ScHI₂ in R3m, no. 160 | HSE06+D3 | volume 24.0 Å³/atom
HfTi2SnS8 in P3m1, at 3 GPa | MACE-MPA-0+D3(BJ) (machine-learned potential) | volume 19.3 Å³/atom
Cs₂SrSnGeSe₄ in Cm, no. 8 | SevenNet-0 (machine-learned potential) | volume 35.8 Å³/atom
C8O4Se2 in Pnnm | HSE06+D3 (remark: doubtful: it relaxed to a cell whose proportions differ from the given one's by over 8%) | volume 15.9 Å³/atom [experiment: volume 15.39 Å³/atom (diffraction)]
Ni₂Cu₄Al₉ in P3̄m1, no. 164, at 20 GPa | DFT (r2SCAN) | volume 12.5 Å³/atom
ordered TiP₀.₅Sb₀.₅ in P6₃/mmc, no. 194, +2% uniaxial strain along [11-20] | LAK | volume 18.7 Å³/atom
Ga2O3 in C2/m | MACE-MPA-0 (machine-learned potential) (remark: doubtful) | volume 11.4 Å³/atom
CeSn in I4₁/amd, no. 141 | hybrid DFT (HSE06) (remark: doubtful: the run may have ended in a false, metastable or unconverged electronic or spin state) | volume 28.9 Å³/atom
Hf₃Ti₂In₃ in Immm, no. 71 | hybrid DFT (HSE06) | volume 20.5 Å³/atom
C₂H₈ClN₅O in P1̄, no. 2 | HSE06+D3(BJ) | volume 9.7 Å³/atom [experiment: volume 9.67 Å³/atom (120 K, diffraction)]
Sr₂Ca₄SeTe₅ in C2/m, no. 12, +2% uniaxial strain along [010] | PET-OMat-S (machine-learned potential) | volume 33.7 Å³/atom
ordered In₀.₇₅Al₀.₂₅P₀.₅Sb₀.₅ in Cm, no. 8 | DFT (r2SCAN) | volume 28.6 Å³/atom
MoRu₆ in C2/m, no. 12 | SevenNet-l3i5 (machine-learned potential) | volume 14.2 Å³/atom
Ge8S3Se4Te in P4/mmm | DFT-LDA | volume 21.3 Å³/atom
Cd₃SnSe₃Te in Amm2, no. 38 | N12 | volume 24.7 Å³/atom
Hf₅Cd₃ in P4/mmm, no. 123 | DFT (r2SCAN) | volume 21.3 Å³/atom
LuLiSn₂ in P4/nmm, no. 129 | hybrid DFT (HSE06) | volume 22.8 Å³/atom
Zr₆VCrMn₈ in I4/mmm, no. 139 | PET-OMat-S (machine-learned potential) | volume 15.2 Å³/atom
ordered CrS₁.₅Se₀.₅ in P3m1, no. 156 | rev-vdW-DF2 | volume 16.8 Å³/atom
beta-MoSi₂ in P6₂22, no. 180, -1.5% uniaxial strain along [0001] | DFT (PBEsol) | volume 13.1 Å³/atom [experiment: unstrained MoSi2 (I4/mmm): volume 13.42 Å³/atom (diffraction)]
CrRuFeAl in F4̄3m, no. 216 | MACE-MPA-0 (machine-learned potential) | volume 12.8 Å³/atom
Sr₂IrCd₂ in C2/m, no. 12 | DFT (r2SCAN) | volume 28.5 Å³/atom
Hf₂B₃ in Cmcm, no. 63 | DFT (PBEsol) | volume 10.9 Å³/atom
CoNi₂Pd in P4/mmm, no. 123, +2% biaxial strain in the (001) plane | EAM (force field) | volume 12.2 Å³/atom